Simulation summary

Within GGA-PBEsol, BeGa$_2$N$_4$Si (I$\bar{4}$) is found to have a computed band gap of 3.36 eV.
LiNiSn (Pnma) was studied in r2SCAN meta-GGA, where its computed band gap equals 0.00 eV.
NaSnP (R-3m) was studied in HSE06 hybrid DFT, where its computed band gap equals 1.06 eV. Experiment gives NaSnP (P63mc) an optical gap of 0.95 eV (from a Tauc plot for an indirect gap, at an unstated temperature, by diffuse reflectance).
Within HSE06 hybrid DFT, LiSr2SiCl (P63/mmc) is found to have a computed band gap of 0.72 eV.
Within HSE06 hybrid DFT, AgMgPS$_4$ (Pna2$_1$) is found to have a computed band gap of 3.39 eV.
Within HSE06 hybrid DFT, CrNaO$_6$TcY (P2$_1$) is found to have a computed band gap of 1.53 eV.
Cu$_2$Ga$_2$P$_4$Se$_4$Si$_3$ (P$\bar{4}$) was studied in HSE06 hybrid DFT, where its computed band gap equals 1.90 eV.
O$_3$ReTl (C2/c) was studied in r2SCANh, where its computed band gap equals 0.00 eV.
Within HSE06 hybrid DFT, Lu$_2$S$_4$Sr (Cmcm) is found to have a computed band gap of 2.19 eV.
CdIn$_2$P$_4$Si (I$\bar{4}$) was studied in an optimally tuned hybrid with spin-orbit coupling, where its computed band gap equals 1.70 eV.
MgO$_4$RbSnTl (R3c) was studied in HSE06 hybrid DFT, where its computed band gap equals 3.96 eV.
Within HSE06 hybrid DFT, Na2Th8(CN2)5N8 (I4/mmm) is found to have a computed band gap of 2.22 eV.
Within HSE06 hybrid DFT, AsLiNaO$_6$Sb (R3) is found to have a computed band gap of 5.07 eV.
CdTe (Pm$\bar{3}$n) was studied in r2SCAN+rVV10, where its computed band gap equals 1.15 eV. In experiments on CdTe (sphalerite, F-43m), the band gap is 1.5 eV (at Γ).
AlB2-type B$_2$U was studied in r2SCAN meta-GGA, where its computed band gap equals 0.00 eV. In the lab, it shows a band gap of 0 eV (a metal, no gap).
Within HSE06 hybrid DFT, NaO$_4$Tc (Cmcm) is found to have a computed band gap of 4.93 eV.
BeHg$_4$Se$_5$ (I$\bar{4}$) was studied in r2SCAN+rVV10, where its computed band gap equals 0.10 eV.
BeIr$_{16}$O$_{48}$Y$_7$ (P31m) was studied in HSE06 hybrid DFT, where its computed band gap equals 0.30 eV.
Li2PbSiO4 (I-42m) was studied in HSE06 hybrid DFT, where its computed band gap equals 4.43 eV.
Within HSE06 hybrid DFT, P$_6$Sn$_3$Te$_2$Zn$_5$ (I$\bar{4}$3m) is found to have a computed band gap of 1.35 eV.
Within HSE06 with spin-orbit coupling, LuHf2Pt3Sn2Bi (P-4m2) is found to have a computed band gap of 0.41 eV.
Nb$_2$O$_3$V (P4/mmm) was studied in r2SCAN meta-GGA, where its computed band gap equals 0.00 eV.
β-MgMoO4 (C2/m) was studied in HSE06 hybrid DFT, where its computed band gap equals 5.39 eV. Experimentally, it has an optical gap of 4.97 eV (the energy at which the edge's Urbach tails converge, from 100 to 500 K, by optical absorption, on a single crystal).
Within HSE06+D3, As$_3$S$_4$SbW$_2$ (Pc) is found to have a computed band gap of 0.88 eV.
enargite-type Cu$_3$S$_4$Sb was studied in HSE06 hybrid DFT, where its computed band gap equals 0.48 eV. Measurements on Cu3S4Sb (famatinite, I-42m) find a band gap of 0.74 eV (298 K).
Ga$_2$I$_8$Mg (C2/m) was studied in HSE06 hybrid DFT, where its computed band gap equals 2.78 eV.
AlCCr$_2$ MAX phase (P6$_3$/mmc) was studied in r2SCAN meta-GGA, where its computed band gap equals 0.00 eV. In the lab, it shows a band gap of 0 eV (a metal, no gap).
Al$_2$FeSi$_2$W (Pmma) was studied in r2SCAN meta-GGA, where its computed band gap equals 0.00 eV.
K$_2$O$_5$Si$_2$ (Pccn) was studied in r2SCAN meta-GGA, where its computed band gap equals 5.21 eV.
Within r2SCAN meta-GGA, Mo$_8$N$_{18}$Ta$_3$ (Amm2) is found to have a computed band gap of 0.00 eV.
Within HSE06 hybrid DFT, B$_7$F$_{64}$GdSb$_8$ (Pm) is found to have a computed band gap of 5.13 eV.
Within G0W0 with spin-orbit coupling, Cd$_4$Mg$_5$P$_{20}$PdSi$_{10}$ (I$\bar{4}$) is found to have a computed band gap of 0.97 eV.